{"compound": "VW2MoS8", "space_group": "P3m1", "system": "on the lattice of TaW2MoS8", "method": "TPSS", "density of states within about 0.4 eV of the Fermi level [states/eV per atom]": 0.139, "spin polarisation near the Fermi level [%]": -28.76, "largest spin moment on one atom [μB]": 0.790}
{"compound": "Y10Ge3Si3", "space_group": "P-62m", "system": "-2.25% uniaxial strain along [0001], other dimensions held", "method": "PBEsol", "remark": "doubtful: the average over energy may be far from the value at the Fermi level itself, and can even change the other way", "density of states within about 0.4 eV of the Fermi level [states/eV per atom]": 0.674}
{"compound": "La2RhIn8", "space_group": "P4/mmm, tetragonal", "method": "PBEsol", "density of states within about 0.4 eV of the Fermi level [states/eV per atom]": 0.416}
{"compound": "La4PdNiO8", "space_group": "C2/m", "system": "at 3 GPa", "method": "r²SCAN+rVV10", "remark": "not the ground state", "density of states within about 0.4 eV of the Fermi level [states/eV per atom]": 0.056, "spin polarisation near the Fermi level [%]": 18.93, "largest spin moment on one atom [μB]": 1.522}
{"compound": "MgMn6Sn6", "space_group": "P6/mmm, hexagonal", "system": "AFM, alternating (0001) planes", "method": "PBE", "density of states within about 0.4 eV of the Fermi level [states/eV per atom]": 0.736, "largest spin moment on one atom [μB]": 2.512, "energy relative to the ferromagnetic start [meV per Mn atom]": 28.87, "observed": "MgMn6Sn6 (P6/mmm): ordered moment = 2.29 μB (single crystal, for Mn, 5 K, single-crystal neutron diffraction)"}
{"compound": "MnZn3", "space_group": "P4/mmm, tetragonal", "method": "PBE", "density of states within about 0.4 eV of the Fermi level [states/eV per atom]": 0.398, "largest spin moment on one atom [μB]": 3.378, "observed": "MnZn3 (α): ordered moment = 2.5 μB (for Mn, neutron diffraction)"}
{"compound": "NbCoAl", "space_group": "Amm2, orthorhombic", "system": "uniaxially strained by +1% along [010]", "method": "PBE", "density of states within about 0.4 eV of the Fermi level [states/eV per atom]": 0.938}
{"compound": "Ru", "space_group": "Fm-3m", "method": "PBEsol", "density of states within about 0.4 eV of the Fermi level [states/eV per atom]": 1.054}
{"compound": "Fe2GeC4", "space_group": "Fd-3m, cubic", "method": "optB88-vdW", "density of states within about 0.4 eV of the Fermi level [states/eV per atom]": 0.602, "spin polarisation near the Fermi level [%]": -7.45, "largest spin moment on one atom [μB]": 1.413}
{"compound": "NbWS2Se2", "space_group": "Pm, monoclinic", "system": "uniaxially strained by +1.5% along [010]", "method": "LDA", "density of states within about 0.4 eV of the Fermi level [states/eV per atom]": 0.381}
{"compound": "SrHfMo2P6", "space_group": "Pma2, orthorhombic", "system": "under biaxial strain of +0.5% in the (001) plane", "method": "PBEsol", "density of states within about 0.4 eV of the Fermi level [states/eV per atom]": 0.418, "energy relative to the unstrained cell [meV/atom]": 0.609, "mean in-plane stress, positive in tension [GPa]": 1.171}
{"compound": "Hf5S6Se2Te2", "space_group": "Cm", "system": "+2% uniaxial strain along [100], other dimensions held", "method": "optB88-vdW", "remark": "doubtful", "density of states within about 0.4 eV of the Fermi level [states/eV per atom]": 0.112}
{"compound": "Hf5Nb3C8", "space_group": "P4/mmm, tetragonal", "system": "under biaxial strain of +0.75% in the (100) plane", "method": "LDA", "density of states within about 0.4 eV of the Fermi level [states/eV per atom]": 0.251}
{"compound": "gallium antimonide (GaSb)", "space_group": "Pmmn, orthorhombic", "system": "lattice parameters set to AlSb values", "method": "PBE", "density of states within about 0.4 eV of the Fermi level [states/eV per atom]": 0.480}
{"compound": "WReS2Se2", "space_group": "Pm, monoclinic", "system": "under biaxial strain of +3% in the (001) plane", "method": "r2SCAN", "density of states within about 0.4 eV of the Fermi level [states/eV per atom]": 0.393}
{"compound": "Au2V3S6Te", "space_group": "P-62m, hexagonal", "method": "PBEsol", "remark": "doubtful: the average over energy may be far from the value at the Fermi level itself, and can even change the other way", "density of states within about 0.4 eV of the Fermi level [states/eV per atom]": 0.395}
{"compound": "NbSiC2", "space_group": "P63mc", "method": "LDA", "density of states within about 0.4 eV of the Fermi level [states/eV per atom]": 0.412}
{"compound": "Ti8C5", "space_group": "R-3m", "system": "+0.75% uniaxial strain along [0001]", "method": "PBE", "density of states within about 0.4 eV of the Fermi level [states/eV per atom]": 0.515, "energy relative to the unstrained cell [meV/atom]": 0.590, "uniaxial stress, positive in tension [GPa]": 2.016}
{"compound": "Be12Pt", "space_group": "I4/mmm, tetragonal", "method": "PBEsol", "density of states within about 0.4 eV of the Fermi level [states/eV per atom]": 0.147}
{"compound": "Li2SrNb2Se7", "space_group": "I4/mmm, tetragonal", "method": "PBEsol", "density of states within about 0.4 eV of the Fermi level [states/eV per atom]": 0.359}
{"compound": "PbSi7C4", "space_group": "P3m1, trigonal", "method": "r2SCAN", "density of states within about 0.4 eV of the Fermi level [states/eV per atom]": 0.158}
{"compound": "VWO4", "space_group": "Pc, monoclinic", "method": "r2SCAN", "density of states within about 0.4 eV of the Fermi level [states/eV per atom]": 0.162, "spin polarisation near the Fermi level [%]": -71.15, "largest spin moment on one atom [μB]": 1.763}
{"compound": "Ta2WCo9", "space_group": "R3m, rhombohedral", "system": "uniaxially strained by +0.75% along [0001]", "method": "vdW-DF-cx", "density of states within about 0.4 eV of the Fermi level [states/eV per atom]": 0.999, "energy relative to the unstrained cell [meV/atom]": 0.955, "uniaxial stress, positive in tension [GPa]": 3.475}
{"compound": "Ga5AlN3Sb3", "space_group": "Pm", "system": "+2% biaxial strain in the (010) plane", "method": "SCAN", "remark": "doubtful", "density of states within about 0.4 eV of the Fermi level [states/eV per atom]": 0.138}
{"compound": "MgGeFe4O8", "space_group": "F-43m, cubic", "system": "NM calculation", "method": "WC", "density of states within about 0.4 eV of the Fermi level [states/eV per atom]": 1.133}
{"compound": "Ni6Al7In2", "space_group": "R3, rhombohedral", "system": "uniaxially strained by +1.2% along [1-100]", "method": "PBE", "density of states within about 0.4 eV of the Fermi level [states/eV per atom]": 0.303, "energy relative to the unstrained cell [meV/atom]": 1.185, "uniaxial stress, positive in tension [GPa]": 2.117}
{"compound": "GaAl2As3", "space_group": "Cmcm, orthorhombic", "system": "2 GPa", "method": "PBE", "density of states within about 0.4 eV of the Fermi level [states/eV per atom]": 0.374}
{"compound": "Mo3ReS8", "space_group": "Imm2, orthorhombic", "method": "LDA", "density of states within about 0.4 eV of the Fermi level [states/eV per atom]": 0.236}
{"compound": "AgRu", "space_group": "Pmmn", "method": "PW91", "density of states within about 0.4 eV of the Fermi level [states/eV per atom]": 0.987}
{"compound": "TaVO4", "space_group": "Cmmm, orthorhombic", "system": "NM calculation", "method": "revPBE", "remark": "doubtful", "density of states within about 0.4 eV of the Fermi level [states/eV per atom]": 0.892}
{"compound": "thorium dodecaboride (ThB12)", "space_group": "Fm-3m, cubic", "system": "10 GPa", "method": "r2SCAN", "density of states within about 0.4 eV of the Fermi level [states/eV per atom]": 0.119}
{"compound": "bilayer strontium ruthenate (Sr3Ru2O7)", "space_group": "I4/mmm, tetragonal", "system": "[110] axis strained by -2.25%, remaining dimensions unchanged", "method": "PBE", "density of states within about 0.4 eV of the Fermi level [states/eV per atom]": 0.422, "spin polarisation near the Fermi level [%]": -22.57, "largest spin moment on one atom [μB]": 1.288, "energy relative to the unstrained cell [meV/atom]": 5.533, "uniaxial stress, positive in tension [GPa]": -5.149}